According to PBE+D3(BJ), Sn3MoS8 (P-6m2) has a lowest zone-centre optic mode frequency (negative when imaginary) of -68.19 cm⁻¹.

According to PET-OMAD-S (machine-learned potential), TiSnS4 (I-4) (+3% uniaxial strain along [001], other dimensions held) has an E<sub>strain</sub> of 2.274 meV atom⁻¹ and a uniaxial tensile stress (negative in compression) of 0.947 GPa.

At the LDA level, Sc<sub>2</sub>ZrAs<sub>2</sub>Se<sub>2</sub> (Pmmm, no. 47) (-1% biaxial strain parallel to (001)) shows a computed band gap of 0.00 eV.

According to PBE+D3(BJ), lithium aluminum diselenide (R-3m) (remark: without LO-TO splitting) has an ω<sub>max</sub>(Γ) of 414 cm⁻¹.

At the PW91 level, Re<sub>3</sub>B (Cmcm, no. 63) (under 9 GPa pressure) shows a density of states N(E) averaged over approximately E<sub>F</sub> ± 0.2 eV of 0.544 states/eV per atom.

At the PBEsol level, HfGeO<sub>4</sub> (P4/nbm, no. 125) shows an E<sub>f</sub> of -2.66 eV per atom.

At the MACE-MPA-0 (machine-learned potential) level, Ba<sub>4</sub>PbZr<sub>5</sub>O<sub>15</sub> (P4/mmm, no. 123) shows a volume of 15.3 A^3/atom.

Experiment gives Ag (P63/mmc) a volume of 18.04 Å³/atom (diffraction). At the PET-MAD-S 1.6 (machine-learned potential) level, 4H-Ag (P63/mmc) shows a volume of 17.5 A^3/atom.